Formula	Space group	System	Theory	Result	experiment
ullmannite-type IrSbSe	P2_13	-	TASK	theoretical minimum direct band gap 1.937 eV	-
LuMoO4Cl	P-1	(001) facet, film thickness 13.0 Å	hybrid DFT (HSE06)	theoretical minimum direct band gap 3.816 eV	-
NaHgSe	C2/m	(010) surface, 10.7 Å film	hybrid DFT (HSE06)	theoretical minimum direct band gap 2.548 eV	-
CdZn2STe2	P3m1	-	HSE12	theoretical minimum direct band gap 1.861 eV; hole eff. mass (directional harmonic avg.) 0.280 m₀	-
Y2ScAlO6	P21/c	(010) surface, 8.3 Å film	WC	theoretical minimum direct band gap 3.626 eV	-
LaSO	Cmce	(110) facet, film thickness 10.7 Å	HSE06@PBE	theoretical minimum direct band gap 2.996 eV	-
Ca2MgAsSb	Cmc21	(100) surface, 6.6 Å film	MS0	theoretical minimum direct band gap 0.590 eV	-
CsAuC2	P4/mmm	(110) facet, film thickness 16.7 Å	HSEsol	theoretical minimum direct band gap 2.654 eV	-
Sr2NF	Fd-3m	(001) surface, 5.3 Å film	hybrid DFT (HSE06)	theoretical minimum direct band gap 1.359 eV	-
KScO2	P63/mmc	(11-20) surface, 8.0 Å film	hybrid DFT (HSE06)	theoretical minimum direct band gap 3.329 eV	-
BiGaO3	P2_1/c	(001) facet, film thickness 15.1 Å	hybrid DFT (HSE06)	theoretical minimum direct band gap 4.275 eV	-
Sr2CeO4 (distrontium cerium oxide)	Pbam	(100) facet, film thickness 15.2 Å	hybrid DFT (HSE06)	theoretical minimum direct band gap 3.427 eV	-
Tl2ZrBr6	-	(001) thin film, roughly 12 angstroms thick, using the ordered phase's crystallographic axes	GW (G₀W₀@PBE)	theoretical minimum direct band gap 4.704 eV	-
ordered MgGe0.5Si0.5O3	P2_1/c	(010) facet, film thickness 5.0 Å	HISS	theoretical minimum direct band gap 5.524 eV	-
Cs2Cd2OSe2	C2/m	(010) surface, 8.7 Å film	DFT (r2SCAN)	theoretical minimum direct band gap 2.039 eV	-
ordered Sr0.5Ca0.5AgAs	P-3m1	(11-20) facet, film thickness 11.1 Å	HISS	theoretical minimum direct band gap 0.753 eV	-
RbBS2	R-3c	-	hybrid DFT (HSE06)	theoretical minimum direct band gap 3.887 eV	-
Zr3S2Se4	C2/m	-	vdW-DF	theoretical minimum direct band gap 0.566 eV	-
CsLaSTe	R3m	(11-20) facet, film thickness 8.9 Å	hybrid DFT (HSE06)	theoretical minimum direct band gap 2.735 eV	-
LaScNiS3	P2_1/m	(010) facet, film thickness 5.6 Å	hybrid DFT (HSE06)	theoretical minimum direct band gap 0.444 eV	-
GaAl2Te3	C2/m	-	PBEsol+D3(BJ)	theoretical minimum direct band gap 1.157 eV	-
MgPb2Sn2Se5	Imm2	-	HSEsol	theoretical minimum direct band gap 0.578 eV; hole eff. mass (directional harmonic avg.) 0.201 m₀	-
Zr2N2Se	P6_3/mmc	(10-11) facet, film thickness 9.2 Å	DFT-PBEsol	theoretical minimum direct band gap 1.094 eV	-
InGa4NAs4	R3m	(11-20) facet, film thickness 7.8 Å	optB86b-vdW	theoretical minimum direct band gap 0.851 eV	-
Rb2CdO2	Pbcn	-	hybrid DFT (HSE06)	theoretical minimum direct band gap 2.587 eV	-
AcOBr (actinium oxybromide)	P4/nmm	(100) facet, film thickness 4.3 Å	hybrid DFT (HSE06)	theoretical minimum direct band gap 5.347 eV	-
InBN2	I-42d	(110) surface, 4.8 Å film	hybrid DFT (HSE06)	theoretical minimum direct band gap 1.719 eV	-
BaCaCdPAs	Cmc2_1	-	vdW-DF	theoretical minimum direct band gap 1.051 eV	-
Ba4AsBr5	Immm	(100) facet, film thickness 4.9 Å	hybrid DFT (HSE06)	theoretical minimum direct band gap 2.303 eV	-
SbInSeTe2	R3m	2D form, N = 2 layers	rev-vdW-DF2	theoretical minimum direct band gap 0.309 eV	-
CaSnO3	Cmcm	(110) surface, 6.0 Å film	r2SCAN+D3(BJ)-ATM	theoretical minimum direct band gap 2.353 eV	-
ScNbO4	C2/m	(110) surface, 3.7 Å film	DFT-PBEsol	theoretical minimum direct band gap 4.042 eV	bulk ScNbO4 (monoclinic wolframite-type, P2/c): band gap = 4.8 eV (powder, UV-vis diffuse reflectance)